- fluorite-type SrCl2 (space group Fm-3m, cubic): DFT-PBEsol cell parameter a 6.906 angstrom, D_calc 3.196 g/cc, mean nearest-neighbour (NN) spacing 2.990 angstrom; vs experimental value: a = 6.99 Å (CaF2 type), density 3.05 g/cm³ (given as specific gravity)
- ScGaN2 (space group P3m1), -3% biaxial strain in the (0001) plane: DFT-PBEsol cell parameter a 3.258 angstrom, lattice parameter c 5.393 angstrom, D_calc 4.780 g/cc, mean nearest-neighbour (NN) spacing 1.969 angstrom, smallest first-neighbour distance of gallium 1.943 angstrom, distance from gallium to the furthest atom in its first coordination sphere 1.976 angstrom
- Cu3Au-type PdCu3: DFT-PBEsol cell parameter a 3.654 angstrom, D_calc 10.11 g/cc, mean nearest-neighbour (NN) spacing 2.584 angstrom, smallest first-neighbour distance of copper 2.584 angstrom, distance from copper to the furthest atom in its first coordination sphere 2.584 angstrom; vs experimental value: a = 3.662 Å (α', ordered Cu3Au type)
- γ''-NbNi3: DFT-PBEsol cell parameter a 3.589 angstrom, lattice parameter c 7.386 angstrom, D_calc 9.391 g/cc, mean nearest-neighbour (NN) spacing 2.538 angstrom; vs experimental value: a = 3.62, c = 7.41 Å (diffraction)
- wurtzite CdS (space group P63mc), +1.5% biaxial strain in the (0001) plane: DFT-PBEsol cell parameter a 4.192 angstrom, lattice parameter c 6.624 angstrom, D_calc 4.760 g/cc, mean nearest-neighbour (NN) spacing 2.539 angstrom, smallest first-neighbour distance of cadmium 2.539 angstrom, distance from cadmium to the furthest atom in its first coordination sphere 2.541 angstrom; vs experimental value: unstrained CdS (P63mc): density 4.8 g/cm³ (Ag-activated scintillator); unstrained CdS (hexagonal, P63mc): a = 4.136, c = 6.713 Å
- hcp Ti, at 6 GPa: DFT-PBEsol cell parameter a 2.856 angstrom, lattice parameter c 4.519 angstrom, D_calc 4.979 g/cc, mean nearest-neighbour (NN) spacing 2.797 angstrom, smallest first-neighbour distance of titanium 2.797 angstrom, distance from titanium to the furthest atom in its first coordination sphere 2.856 angstrom; vs experimental value: Ti (hcp (α), P63/mmc) at ambient pressure: a = 2.95, c = 4.68 Å (293 K, X-ray diffraction); Ti (α, hexagonal close-packed, P63/mmc) at ambient pressure: density 4.51 g/cm³ (298 K)
- α-Ga: DFT-PBEsol cell parameter a 4.524 angstrom, cell length b 7.576 angstrom, lattice parameter c 4.446 angstrom, D_calc 6.078 g/cc, mean nearest-neighbour (NN) spacing 2.477 angstrom; vs experimental value: a = 4.523, b = 7.661, c = 4.524 Å (diffraction, on the paper's own axes), density 5.904 g/cm³ (orthorhombic)
- gallium phosphide GaP: DFT-PBEsol cell parameter a 5.436 angstrom, D_calc 4.164 g/cc, mean nearest-neighbour (NN) spacing 2.354 angstrom, mean interatomic distance between gallium and its 4 nearest neighbouring atoms 2.354 angstrom; vs experimental value: a = 5.45 Å (300 K), density 4.1297 g/cm³ (single crystal, 300 K)
- ordered ZnS0.5Te0.5 (space group R3m, rhombohedral), +1.5% biaxial strain in the (0001) plane: DFT-PBEsol cell parameter a 4.105 angstrom, lattice parameter c 19.67 angstrom, D_calc 5.041 g/cc, mean nearest-neighbour (NN) spacing 2.410 angstrom, smallest first-neighbour distance of sulfur 2.309 angstrom, distance from sulfur to the furthest atom in its first coordination sphere 2.449 angstrom
- L10 AuCu (space group P4/mmm): DFT-PBEsol cell parameter a 2.841 angstrom, lattice parameter c 3.522 angstrom, D_calc 15.22 g/cc, mean nearest-neighbour (NN) spacing 2.671 angstrom, smallest first-neighbour distance of gold 2.671 angstrom, distance from gold to the furthest atom in its first coordination sphere 2.841 angstrom; vs experimental value: a = 2.8, c = 3.67 Å (X-ray diffraction); AuCu (tetra-auricupride, P4/mmm): density 15.03 g/cm³
- GaBP2 (space group P-4m2), +3% biaxial strain in the (001) plane: DFT-PBEsol cell parameter a 3.577 angstrom, lattice parameter c 5.034 angstrom, D_calc 3.674 g/cc, mean nearest-neighbour (NN) spacing 2.135 angstrom, smallest first-neighbour distance of boron 2.078 angstrom, distance from boron to the furthest atom in its first coordination sphere 2.078 angstrom
- α-Sn (space group Fd-3m, cubic): DFT-PBEsol cell parameter a 6.542 angstrom, D_calc 5.633 g/cc, mean nearest-neighbour (NN) spacing 2.833 angstrom, smallest first-neighbour distance of tin 2.833 angstrom, distance from tin to the furthest atom in its first coordination sphere 2.833 angstrom; vs experimental value: a = 6.49 Å (293 K, semiconducting tin), density 5.75 g/cm³ (grey tin, 293 K)
- LiBGeO4 (space group I-4), -0.8% biaxial strain in the (001) plane: DFT-PBEsol cell parameter a 4.476 angstrom, lattice parameter c 6.957 angstrom, D_calc 3.678 g/cc, mean nearest-neighbour (NN) spacing 1.588 angstrom, smallest first-neighbour distance of boron 1.476 angstrom, distance from boron to the furthest atom in its first coordination sphere 1.476 angstrom; vs experimental value: unstrained LiBGeO4 (I-4): a = 4.502, c = 6.901 Å (single crystal, single-crystal XRD)
- gallium antimonide GaSb: DFT-PBEsol cell parameter a 6.113 angstrom, D_calc 5.568 g/cc, mean nearest-neighbour (NN) spacing 2.647 angstrom, mean interatomic distance between gallium and its 4 nearest neighbouring atoms 2.647 angstrom; vs experimental value: a = 6.1 Å (300 K), density 5.6137 g/cm³ (single crystal, 298 K)
- TiNi2Sn (space group Fm-3m), at 2 GPa: DFT-PBEsol cell parameter a 6.016 angstrom, D_calc 8.663 g/cc, mean nearest-neighbour (NN) spacing 2.605 angstrom, smallest first-neighbour distance of tin 2.605 angstrom, distance from tin to the furthest atom in its first coordination sphere 2.605 angstrom, ΔV/V0 -1.104 %; vs experimental value: TiNi2Sn (AlCu2Mn type, Fm-3m) at ambient pressure: density 8.35 g/cm³ (powder, X-ray density); TiNi2Sn (Fm-3m) at ambient pressure: a = 6.09 Å
- AgCuAl intermetallic (space group F-43m, cubic): DFT-PBEsol cell parameter a 5.831 angstrom, D_calc 6.647 g/cc, mean nearest-neighbour (NN) spacing 2.525 angstrom
- In (space group I4/mmm), at 4 GPa: DFT-PBEsol (remark: doubtful: the k-mesh, or the interpolation on it, may be too coarse) cell parameter a 3.354 angstrom, lattice parameter c 4.221 angstrom, mean nearest-neighbour (NN) spacing 3.175 angstrom, smallest first-neighbour distance of indium 3.175 angstrom, distance from indium to the furthest atom in its first coordination sphere 3.354 angstrom; vs experimental value: In (A6, I4/mmm) at ambient pressure: a = 4.594 Å (293 K)
- IrPtNiAl3 intermetallic (space group P4mm, tetragonal): DFT-PBEsol cell parameter a 2.933 angstrom, lattice parameter c 9.169 angstrom, D_calc 11.09 g/cc, mean nearest-neighbour (NN) spacing 2.548 angstrom
- Nb (space group Im-3m): DFT-PBEsol cell parameter a 3.270 angstrom, D_calc 8.827 g/cc, mean nearest-neighbour (NN) spacing 2.832 angstrom, mean interatomic distance between niobium and its 8 nearest neighbouring atoms 2.832 angstrom; vs experimental value: a = 3.3 Å (diffraction), density 8.57 g/cm³ (at STP)
- Ru2Al3 intermetallic (space group I4/mmm, tetragonal): DFT-PBEsol cell parameter a 3.072 angstrom, lattice parameter c 14.27 angstrom, D_calc 6.984 g/cc, mean nearest-neighbour (NN) spacing 2.538 angstrom
- aluminum nitride AlN: DFT-PBEsol cell parameter a 3.114 angstrom, lattice parameter c 4.983 angstrom, D_calc 3.253 g/cc, mean nearest-neighbour (NN) spacing 1.891 angstrom, mean interatomic distance between aluminum and its 4 nearest neighbouring atoms 1.894 angstrom; vs experimental value: a = 3.111, c = 4.979 Å (wurtzite), density 3.26 g/cm³ (wurtzite, 300 K)
- cadmium chloride CdCl2 (space group R-3m, rhombohedral): PBE+D3(BJ) cell parameter a 3.858 angstrom, lattice parameter c 17.46 angstrom, D_calc 4.057 g/cc, mean nearest-neighbour (NN) spacing 2.655 angstrom, smallest first-neighbour distance of cadmium 2.655 angstrom, distance from cadmium to the furthest atom in its first coordination sphere 2.655 angstrom; vs experimental value: a = 3.854, c = 17.46 Å (hexagonal), density 4.05 g/cm³ (given as relative density)
- ordered AlP0.5As0.5 (space group P-4m2, tetragonal): DFT-PBEsol cell parameter a 3.943 angstrom, lattice parameter c 11.14 angstrom, D_calc 3.064 g/cc, mean nearest-neighbour (NN) spacing 2.407 angstrom
- NbGa3 (space group I4/mmm): DFT-PBEsol cell parameter a 3.773 angstrom, lattice parameter c 8.677 angstrom, D_calc 8.120 g/cc, mean nearest-neighbour (NN) spacing 2.668 angstrom, smallest first-neighbour distance of niobium 2.668 angstrom, distance from niobium to the furthest atom in its first coordination sphere 2.875 angstrom; vs experimental value: a = 3.793, c = 8.705 Å (293 K, X-ray diffraction)
- rhombohedral GaF3: DFT-PBEsol cell parameter a 4.987 angstrom, D_calc 4.462 g/cc; vs experimental value: a = 5, c = 12.97 Å (VF3 type), density 4.47 g/cm³ (298 K)
- cassiterite (SnO2): DFT-PBEsol cell parameter a 4.773 angstrom, lattice parameter c 3.217 angstrom, D_calc 6.830 g/cc, mean nearest-neighbour (NN) spacing 2.067 angstrom, smallest first-neighbour distance of oxygen 2.067 angstrom, distance from oxygen to the furthest atom in its first coordination sphere 2.073 angstrom; vs experimental value: a = 4.74, c = 3.187 Å (powder, room-temperature XRD), density 7 g/cm³ (tetragonal)
- phase III KNO3, at 4 GPa: DFT-PBEsol cell parameter a 5.335 angstrom, lattice parameter c 7.694 angstrom, D_calc 2.656 g/cc, mean nearest-neighbour (NN) spacing 1.542 angstrom, smallest first-neighbour distance of oxygen 1.257 angstrom, distance from oxygen to the furthest atom in its first coordination sphere 1.257 angstrom; vs experimental value: KNO3 (Pnma) at ambient pressure: density 2.109 g/cm³ (specific gravity); KNO3 (R3m) at ambient pressure: a = 5.47, c = 8.992 Å (298 K, diffraction)
- NaPF6 (space group Fm-3m, cubic): DFT-r2SCAN (remark: doubtful) cell parameter a 7.712 angstrom; vs experimental value: a = 7.614 Å (single crystal, single-crystal X-ray diffraction)
- hexagonal LiO (space group P63/mmc, hexagonal), at 3 GPa: DFT-PBEsol cell parameter a 3.088 angstrom, lattice parameter c 7.469 angstrom, D_calc 2.469 g/cc, mean nearest-neighbour (NN) spacing 1.773 angstrom, smallest first-neighbour distance of lithium 1.940 angstrom, distance from lithium to the furthest atom in its first coordination sphere 2.097 angstrom; vs experimental value: LiO (P63/mmc) at ambient pressure: density 2.31 g/cm³; LiO (P63/mmc) at ambient pressure: a = 3.183, c = 7.726 Å (diffraction)
- lithium barium fluoride LiBaF3 (space group Pm-3m, cubic), at 6 GPa: DFT-PBEsol cell parameter a 3.870 angstrom, D_calc 5.764 g/cc, mean nearest-neighbour (NN) spacing 2.096 angstrom, smallest first-neighbour distance of fluorine 1.935 angstrom, distance from fluorine to the furthest atom in its first coordination sphere 1.935 angstrom, ΔV/V0 -6.268 %; vs experimental value: LiBaF3 (cubic, Pm-3m) at ambient pressure: density 5.237 g/cm³ (293 K, X-ray density); LiBaF3 (inverse cubic perovskite, Pm-3m) at ambient pressure: a = 3.996 Å (X-ray powder diffraction)
- zinc-blende AlP (space group F-43m, cubic): DFT-PBEsol cell parameter a 5.471 angstrom, D_calc 2.351 g/cc, mean nearest-neighbour (NN) spacing 2.369 angstrom; vs experimental value: a = 5.467 Å, density 2.36 g/cm³ (sphalerite, X-ray density)
- CaAl2Si2 (space group P-3m1): DFT-PBEsol cell parameter a 4.129 angstrom, lattice parameter c 6.976 angstrom, D_calc 2.422 g/cc, mean nearest-neighbour (NN) spacing 2.600 angstrom; vs experimental value: a = 4.13, c = 7.145 Å (diffraction)